LiCu3 [I4/mmm] | GGA-PBE | volume 12 Å³/atom
Rh5CoAl6 [Cmmm] | r²SCAN | volume 13 Å³/atom
RuCuCo [P3m1] | MACE-MPA-0 (machine-learned potential) | volume 12 Å³/atom
B3 AlAs | PBE+D3(BJ) | volume 23 Å³/atom [lab value: volume 22.67 Å³/atom (diffraction)]
Ti2Ta2Co5Ni [P4mm], -2% uniaxial strain along [001] | PET-OMat-S (machine-learned potential) | volume 13 Å³/atom
ZrSiTe [P4/nmm], uniaxial strain ∥ [110]: -2% | r2SCAN+rVV10 (remark: doubtful: it relaxed to a cell whose proportions differ from the given one's by over 8%) | volume 22 Å³/atom [lab value: unstrained ZrSiTe (P4/nmm): volume 21.66 Å³/atom (295 K, diffraction)]
HfZr2S6 [P-3m1] | r2SCAN+D3(BJ) | volume 23 Å³/atom
InGa2N3 [Cm] | GGA-PBE | volume 13 Å³/atom
FeNi3B3 [Cc], (001) plane strained biaxially by +1.6% | GGA-PBE | volume 9 Å³/atom
zinc-blende CdS [F-43m], +2% biaxial strain in the (001) plane | Stillinger-Weber (force field) | volume 25 Å³/atom [lab value: unstrained CdS (F-43m): volume 24.81 Å³/atom (diffraction)]
WRe3O12 [Pmm2] | rVV10 | volume 13 Å³/atom
rutile-type WO2 | GGA-PBEsol | volume 11 Å³/atom [lab value: WO2 (P21/c): volume 11.09 Å³/atom (diffraction)]
GaTaGe2 [P63mc] | GGA-PBE | volume 20 Å³/atom
LaTiAl2O6 [I-42m], at 1.5 GPa | r²SCAN | volume 10 Å³/atom
SnMgSSe [Pmm2] | GGA-PBEsol | volume 23 Å³/atom
Pb2AlNbO6 [P4/mmm], (001) plane strained biaxially by +1% | GGA-PBEsol | volume 12 Å³/atom
ZrTi5N6 [C2/m], +1.5% uniaxial strain along [100] | GGA-PBE | volume 10 Å³/atom
WMo2S4Se2 [Cm], uniaxial strain ∥ [010]: -0.75% | PBE+D3(BJ) | volume 18 Å³/atom
ZrIrCo5Ge6 [Cmm2] | GGA-PBE | volume 14 Å³/atom
ordered Hf0.8Zr0.2N [R-3m], under an applied pressure of 3 GPa | rev-vdW-DF2 | volume 11 Å³/atom
cubic perovskite BaMoO3 [Pm-3m], (110) plane strained biaxially by -2% | vdW-DF-C09 | volume 13 Å³/atom
TaCuAl10 [R-3] | EAM (force field) | volume 16 Å³/atom
Cd4S3Se [P3m1], at 8 GPa | PET-OMat-S (machine-learned potential) | volume 24 Å³/atom
CoNiSi2 [P21] | MACE-MPA-0 (machine-learned potential) | volume 11 Å³/atom